Computed values

Calculations on C1 N4 Ti5 (C2/m) with r2SCAN+rVV10 yield a near-Fermi-level density of states (DOS, window half-width ≈ 0.4 eV) of 0.363 states/eV per atom.

Calculations on the (100) surface of PtPdSi2 (Pmn21) (3.6 Å film) with DFT (PBE) yield a surface formation energy of 1.1 J m-2.

Calculations on a neutral Si antisite on the Ni site in Ni1 Si2 (Fm3̄m) (24-atom cell, Ni-rich) with DFT (PBEsol) yield an energy of formation of 3.7 eV.

With DFT-LDA, we obtain for a neutral Al vacancy in In2GaAlAs4 (Pmm2) (32-atom cell, from the pure elements) (remark: doubtful: it includes the strain energy of another functional's geometry) an energy of formation of 4.2 eV.

Calculations on the (11-20) surface of Hf2CN (R-3m) (9.7 Å film) with DFT (r2SCAN) (remark: doubtful: it includes the strain energy of another functional's geometry) yield a surface formation energy of 3.5 J m-2.

With DFT-LDA, we obtain for a neutral Ge vacancy defect (site 3 of 4) in Ge4 S1 Te3 (Pm) (32-atom cell, from the pure elements) (remark: doubtful: it includes the strain energy of another functional's geometry) an energy of formation of 1.0 eV.

With DFT (PBEsol), we obtain for Hf1 Nb2(112̄0) surface (P3̄m1) (9.4 Å film) a workfunction of 4.5 eV.

With DFT (PBEsol), we obtain for As5 Ga3 In2 (C2) an average volume per atom of 25 Å³ per atom.

Calculations on substitutional B on the N site in N1 Ti1 (I4/mmm) (under -1% of biaxial strain in the (001) plane, 1 in 16) with DFT (PBEsol) yield a lattice parameter along the a axis of 2.945 Å, a cell parameter along the c axis of 4.239 Å, an average distance from the dopant site to its 6 nearest neighbors of 2.106 Å and a lattice volume change on a per-atom basis of 0.464 %.

Calculations on a (001) slab of Cl1 K1 O4 (about 7 Å thick, with S for the outermost O) with DFT-LDA yield a VBM depth below vacuum of 5.9 eV.

Calculations on Cl4 Pt1 Rb2 (P4/mmm) with DFT (PBEsol) yield an average volume per atom of 32 Å³ per atom.

With DFT (r2SCAN), we obtain for quartz (SiO₂) (P3₂21) (remark: doubtful: it includes the strain energy of another functional's geometry) a formation energy per atom of -3.1 eV per atom. In experiments on it, the formation enthalpy is -910.94 kJ/mol (alpha quartz).

With DFT (PBEsol), we obtain for rhombohedral GeTe (under +1.6% of biaxial strain in the (0001) plane) a lattice parameter along the a axis of 4.230 Å and a cell parameter along the c axis of 10.34 Å. Experimentally, unstrained GeTe (R3m) has a = 4.162, c = 10.672 Å (polycrystal, 295 K, XRD).

Calculations on Cd1 Mo1 O6 Sn1(112̄0) surface (P312) (5.3 Å film) with HSE06@PBE yield an electron affinity (EA) of 4.7 eV.

With DFT (r2SCAN), we obtain for Ga1 Li1 S2(112̄0) surface (P3m1) (15.2 Å film) a calculated minimum direct energy gap of 1.865 eV. As measured, Ga1 Li1 S2 (Pna21) has an optical gap of 4.02 eV (at 80 K, from a Tauc plot of absorption, on a single crystal).

Calculations on PtCoO₂ delafossite(112̄0) surface (4.2 Å film) with PW91 yield a near-Fermi-level density of states (DOS, window half-width ≈ 0.2 eV) of 0.873 states/eV per atom.

With DFT (PBE), we obtain for GeSe2 (Fdd2) a lattice parameter along the a axis of 11.74 Å, a unit-cell parameter b of 24.15 Å, a cell parameter along the c axis of 8.581 Å, a volumetric mass density of 3.777 g/cm3, a mean distance to the closest neighbouring atom of 2.396 Å and a shortest interatomic contact of 2.395 Å. Experimentally, GeSe2 (amorphous) has a density of 4.16 g/cm³ (293 K).

With PET-OMat-S (machine-learned potential), we obtain for Al1 N3 Sc2 (C2/c) a formation energy per atom of -1.6 eV per atom.

Calculations on N5 Ti2 V1 Zr2 (Imm2) with DFT-LDA yield a near-Fermi-level density of states (DOS, window half-width ≈ 0.2 eV) of 0.522 states/eV per atom and a largest on-site spin moment of 0.000 μ_B.

With DFT (PBEsol), we obtain for Mg3 P2(112̄0) surface (P3̄m1) (8.3 Å film) an electron affinity (EA) of 3.5 eV.

Calculations on InGaAl2O6 (Cm) with DFT-LDA yield an electron band mass of 0.30 mₑ.

Calculations on Al1 Cd1 In1 O4(112̄0) surface (R3m) (8.3 Å film) with DFT (PBEsol) yield a surface formation energy of 0.9 J m-2.

Calculations on the (100) surface of NiIrSi2 (Pmn21) (6.9 Å film) with DFT-LDA (remark: doubtful: it includes the strain energy of another functional's geometry) yield a surface formation energy of 2.3 J m-2.

Calculations on Cu2GaAlO4 (Pnnm) with HSEsol yield a calculated band-gap energy of 3.0 eV. When CuAl0.5Ga0.5O2 (alloy, R-3m) is measured, the band gap is 2.84 eV (optical absorption).

With MACE-MPA-0 (machine-learned potential), we obtain for Cd1 S2 Zn1 (P3m1) an average volume per atom of 23 Å³ per atom.

With DFT (r2SCAN), we obtain for Mg2 O8 Zr3 (P6₃mc) a lattice parameter along the a axis of 6.374 Å and a cell parameter along the c axis of 9.268 Å.

With HSE06@PBE, we obtain for Cd2 F6 Hg1 (Immm) a calculated minimum direct energy gap of 4.006 eV.

With DFT-LDA, we obtain for Cr1 O8 Ti1 V2 (C2/m) (remark: doubtful: the cell and its end members may not have kept one structure) an energy relative to the composition-weighted average of CrVO₄ and TiVO₄ in their Cmcm forms of -6.285 meV atom⁻¹.

Calculations on a sheet of In2SeS (R3m) (2 layers) with PBE0@PBE yield a calculated minimum direct energy gap of 2.491 eV.

Calculations on a neutral P vacancy in In2PAs (P3m1) (36-atom cell) with DFT (PBEsol) yield an average outward relaxation of the first-neighbor shell around the defect of -0.253 Å and a maximum atomic displacement in the host lattice of 0.753 Å.

With DFT (PBE), we obtain for In1 K1 Te2 (I4/mcm) a calculated band-gap energy of 1.0 eV.

Calculations on Ag6 Au2 Bi1 Pb6 Sb1 (Amm2) with PET-OMat-S (machine-learned potential) yield an average volume per atom of 25 Å³ per atom.